crystal & symmetry & system & experimental value & theory & remark & result \\
\hline
2H-copper aluminum dioxide & P63/mmc, no. 194 & - & volume = 9.99 Å³/atom (diffraction) & DFT-PBEsol & - & volume 9.9 Å³/atom \\
Al12As9SbP2 & Pm & - & - & DFT-PBE & - & lattice constant a 7.014 Å; lattice constant b 8.112 Å; lattice constant c 9.922 Å; density 3.476 g/cm³; mean distance to the nearest neighbour 2.453 Å; β of the conventional cell 90.07 ° \\
NiCo2Fe & P4/mmm, no. 123 & - & - & SevenNet-l3i5 (machine-learned potential) & - & volume 10.3 Å³/atom \\
dizinc stannate (Zn2SnO4) & I-42d, no. 122 & - & - & DFT (LDA) & - & calculated band gap 0.89 eV \\
cubic hafnium(IV) oxide & - & - & volume = 11.15 Å³/atom (diffraction) & DFT-PBE & - & volume 11.0 Å³/atom \\
V5Cu4Ga4 & I4/m & - & - & DFT-PBE & - & formation energy -0.04 eV/atom \\
AgGaSeTe & Cm & on the lattice of InGaSeTe & - & PBEsol+D3(BJ) & - & density of states within about 0.2 eV of the Fermi level 0.584 states/eV per atom; mean Fermi velocity 4.375 10⁵ m/s \\
plumbous fluoride (PbF2) & Fm-3m, no. 225 & - & highest zone-centre phonon = 257 cm⁻¹ (300 K, Raman scattering) & PET-OMat-S (machine-learned potential) & without LO-TO splitting & highest zone-center phonon frequency 237 cm-1 \\
ZrVRe & Imma & - & - & DFT-r2SCAN & - & density of states within about 0.2 eV of the Fermi level 0.520 states/eV per atom \\
lanthanum yttriate (LaYO3) & P3m1, no. 156 & -3.6% (11-20) biaxial strain, out-of-plane dimension fixed & LaYO3 (Pnma): static permittivity = 29 (film, La2O3 and Y2O3 combined 1:1) & DFT-PBE & - & static dielectric constant 18.8 \\
ordered Mg0.75Cd0.25Se0.5Te0.5 & Pmmm, no. 47 & - & - & PET-OMat-S (machine-learned potential) & - & shear modulus (Hill average) 31.50 GPa; Young's modulus (Hill average) 78.20 GPa; Poisson's ratio (Hill average) 0.241; longitudinal speed of sound in a polycrystal 4.276 km/s; transverse speed of sound in a polycrystal 2.497 km/s; elastic Debye temperature 283.5 K \\
ferroelectric LiNbO3 & R3c & at 1.5 GPa & LiNbO3 (R3c) at ambient pressure: smallest direct gap = 4.12 eV (optical absorption) & HSE06@PBE & - & calculated smallest direct gap 5.526 eV \\
silver hydrogen difluoride (AgHF2) & R-3m, no. 166 & - & - & DFT-PBE & doubtful: it includes the strain energy of another functional's geometry & formation energy -1.32 eV/atom \\
ZrTa3Si4 & Pmm2 & - & - & DFT-PBE & - & density of states within about 0.2 eV of the Fermi level 0.466 states/eV per atom \\
ZnMg2O3 & C2/m, no. 12 & -3% (010) biaxial strain, out-of-plane dimension fixed & - & HSE06@PBE & - & calculated smallest direct gap 5.490 eV \\
AlNaCs2F6 & Fm-3m, no. 225 & - & - & DFT-r2SCAN & doubtful & hole mass (harmonic mean over directions) 4.896 m_e \\
Ga2S2Te & I41md, no. 109 & +2.4% biaxial strain parallel to (001) & - & DFT-PBEsol & - & volume 26.0 Å³/atom \\
thortveitite-type In2Ge2O7 & C2/m & +3.6% biaxial strain in the (010) plane, other dimensions held & - & PET-MAD-S 1.6 (machine-learned potential) & - & energy relative to the unstrained cell 33.64 meV/atom; mean in-plane stress, positive in tension 10.74 GPa \\
δ-molybdenum mononitride & P63mc, no. 186 & [0001] axis strained uniaxially by -2% & - & DFT-PBE & - & density of states within about 0.4 eV of the Fermi level 0.392 states/eV per atom; uniaxial stress, positive in tension -11.49 GPa \\
PbSiGe2 & Pmm2, no. 25 & +4.5% axial strain along [100] at fixed cross-section & - & LAK & - & energy relative to the unstrained cell 16.81 meV/atom; uniaxial stress, positive in tension 4.112 GPa \\
RuZrSr2O6 & P4/mmm, no. 123 & - & - & AM05 & not the ground state & volume 13.1 Å³/atom \\
La2Se2HI & Pmm2, no. 25 & +2% (100) biaxial strain, out-of-plane dimension fixed & - & HSE06@PBE & - & calculated band gap 1.07 eV \\
Y2GeSiO7 & Cm, no. 8 & +2% (001) biaxial strain, out-of-plane dimension fixed & - & WC & - & mean electron effective mass 0.47 m_e \\
CuPt-ordered Ga0.5In0.5As & - & - & - & DFT-r2SCAN & - & lowest optical phonon at the zone centre (negative if imaginary) 52.44 cm⁻¹ \\